Calculated properties

Crystal & Symmetry & Case & Functional & Computed band gap [eV] & expt. \\
\hline
InGaNSb & Pmm2 & - & PBE+D3(BJ) & 0.00 & - \\
ordered Ga$_{0.5}$Al$_{1.5}$O$_3$ & R3 & - & PBE0 & 7.15 & Ga0.5Al1.5O3 (alloy, R-3c): band gap = 7.88 eV (film, XPS energy-loss onset) \\
Ag3AsSe3 & R3c & -1% biaxial strain in the (0001) plane & HSE06@PBE & 1.44 & - \\
ScAsSe2Te2 & P-6m2 & - & RPBE & 0.00 & - \\
HgCd2S3 & P63mc & on the lattice of HgZn2S3 & GLLB-SC & 1.58 & - \\
ordered In$_{0.25}$Al$_{0.75}$N & P3m1 & same cell size and shape as GaAl$_3$N$_4$ & GW (G₀W₀@PBEsol) & 2.89 & - \\
RuIn$_3$ & P4$_2$/mnm & -3% uniaxial deformation along [001] & HSE06@PBE & 0.50 & - \\
rock-salt RbH & Fm-3m & - & GW (G₀W₀@PBE) & 5.12 & band gap = 4.91 eV (powder, optical transmission) \\
Al$_3$PAsSb & P3m1 & - & PBE0 & 1.83 & - \\
cubic perovskite SrZrO$_3$ & - & - & GW (G₀W₀@PBE) & 5.01 & - \\
ScGa2AlN4 & P-42m & at 12 GPa & HSE06 & 4.27 & - \\
GaAlO$_3$ & Cm & - & HSE06@PBE & 4.97 & GaAlO3 (alloy, R-3c): band gap = 6.45 eV (film, XPS energy-loss onset) \\